Compound	Symmetry	System	measured	Method	Remark	Result
ordered Hf0.25Zr0.75Se2	#164	isolated sheet, 2 layers	-	LDA	-	electron affinity 5.49 eV
HfSnO4	#141	-	-	PBEsol	-	direction-averaged optical dielectric constant 4.936; n_avg (long-wavelength limit, mean over directions) 2.222; Δn (ne − no) 0.242
Hg4SnGeSe8	#5	neutral antisite germanium on the selenium sublattice (Ge_Se) (site 1 of 4), 28-atom cell, from the pure elements	-	PBE	-	E_form 1.18 eV
SiO2	#141	-	SiO2 (quartz, P3121): band gap = 9.0 eV (approximate)	PBEsol	-	theoretical energy gap 6.03 eV
PdSn	-	(100)-oriented film, about 9 Å thick, with Bi for the outermost Sn	-	PBE	-	average nearest-neighbor distance 2.717 Å; z_max − z_min of the atomic positions 8.656 Å; distance from a substituted site to the nearest host atom in the film 2.809 Å
YScAlN3	P3m1	neutral Sc vacancy, 24-atom cell	-	WC	-	theoretical largest Eg near the Fermi energy 0.620 eV; theoretical E_gap (HOMO-LUMO) 0.000 eV
TaW(010) surface	#65	6.9 Å film	-	PBE	-	average nearest-neighbor distance 2.758 Å; slab thickness between the outermost nuclei 4.674 Å; shortest nearest-neighbor distance 2.723 Å
HfZrTi2N2(100) surface	#65	7.0 Å film	-	PBEsol	-	E_surf 2.23 J/m^2
PbSi2Ge3	#8	aluminum atom occupying a silicon lattice site (Al_Si) (site 2 of 4), 12.5% Al	-	PBE	-	density of states within about 0.4 eV of the Fermi energy 0.147 states/eV per atom
Li2PdGa(110) surface	#216	8.5 Å film	-	LDA	-	electron work function 4.08 eV
GaAlAsSb	#160	neutral aluminum vacancy (V_Al), 28-atom cell	-	PBEsol	-	mean outward NN displacement Δr around the defect -0.400 Å; maximum host-atom displacement 0.451 Å
HfTiIr2Si4	#6	zinc atom occupying a silicon lattice site (Zn_Si) (site 4 of 4), under +2% of biaxial strain in the (001) plane (on the ordered crystal's own axes), 6.25% Zn	-	PBEsol	-	unit cell dimension a 4.781 Å; unit cell dimension b 3.942 Å; c 6.269 Å; mean dopant-site bond length (CN = 9) 2.638 Å; per-atom volume change ΔV/V0 0.222 %
CaCdBi4O12	Pm	neutral Bi vacancy (site 1 of 2), 36-atom cell	-	r2SCAN	-	M_tot per cell 5 Bohr magnetons; largest local spin magnetic moment μ_spin 0.724 Bohr magnetons
BaSrHf2O6	#44	-	-	PW91	-	conduction-band effective mass 0.61 mₑ
HfTi2N2O	I4mm	(110) surface, 4.3 Å film	-	revPBE	-	electron work function 1.71 eV
KO3Cl phase II	-	-	KO3Cl (P21/m): volume = 17.05 Å³/atom (diffraction)	r2SCAN	-	average volume per atom 15.9 Å³ per atom
Ti2AgCu	#99	-	-	PBE	doubtful: it includes the strain energy of another functional's geometry	formation energy from the elements -0.06 eV/atom
B2 NiAl(110) surface	#221	12.3 Å film	-	SevenNet-l3i5 (machine-learned potential)	-	E_surf 1.50 J/m^2
Mg2CdZnO4	#99	gold atom occupying a zinc lattice site (Au_Zn), 1 in 4	-	PBE	-	unit cell dimension a 3.125 Å; c 9.354 Å; mean dopant-site bond length (CN = 5) 2.355 Å; per-atom volume change ΔV/V0 3.471 %
ZrNi2	#227	-	-	PBEsol	-	density of states within about 0.4 eV of the Fermi energy 1.020 states/eV per atom
cubic CoGe(001) surface	-	9.3 Å film	-	PBE	-	average nearest-neighbor distance 2.368 Å; slab thickness between the outermost nuclei 7.876 Å; shortest nearest-neighbor distance 2.326 Å
ordered Sn0.5Si0.5O2(100) surface	#31	8.9 Å film	-	r2SCAN	-	average nearest-neighbor distance 1.804 Å; slab thickness between the outermost nuclei 8.194 Å; shortest nearest-neighbor distance 1.633 Å
defect chalcopyrite CdGa2Te4	#82	neutral cadmium vacancy (V_Cd), 35-atom cell, from the pure elements	-	PBEsol	doubtful	E_form 2.09 eV
InSc2AlN4	P-4m2	neutral N vacancy (next to 2 In and 2 Sc), 32-atom cell	-	HSE06	doubtful: the k-mesh, or the interpolation on it, may be too coarse	theoretical largest Eg near the Fermi energy 1.399 eV; M_tot per cell 0.000 Bohr magnetons; largest local spin magnetic moment μ_spin 0.000 Bohr magnetons
InGa2PSb2(100) surface	#119	8.5 Å film	-	LAK	-	ionization potential (IP) 4.59 eV
ordered W0.5Mo0.5Se2	#187	neutral selenium vacancy (V_Se) (next to 3 W), 24-atom cell	-	PBE+D3(BJ)	-	mean outward NN displacement Δr around the defect -0.079 Å; maximum host-atom displacement 0.098 Å
TaCo2Al	P4/mmm	-	-	PBEsol	-	unit cell dimension a 2.777 Å; c 6.467 Å; ρ 10.85 g/cm3; average nearest-neighbor distance 2.500 Å; shortest nearest-neighbor distance 2.453 Å
FeB-type TiSi(001) surface	-	5.0 Å film	-	WC	doubtful: it includes the strain energy of another functional's geometry	E_surf 2.58 J/m^2
SrCo2As2(101) surface	#139	11.3 Å film	-	PBE	-	magnetic moment 0.00 μB per atom
In4Al3GaSe12	#146	-	-	HSE03	-	theoretical largest Eg near the Fermi energy 0.390 eV; theoretical E_gap (HOMO-LUMO) 0.390 eV
PbSn2O3(010) surface	#11	7.9 Å film	-	HSE06@PBE	-	theoretical direct band gap 2.303 eV
Bi3SbS2Te3Se	#8	-	-	optB88-vdW	-	theoretical energy gap 0.17 eV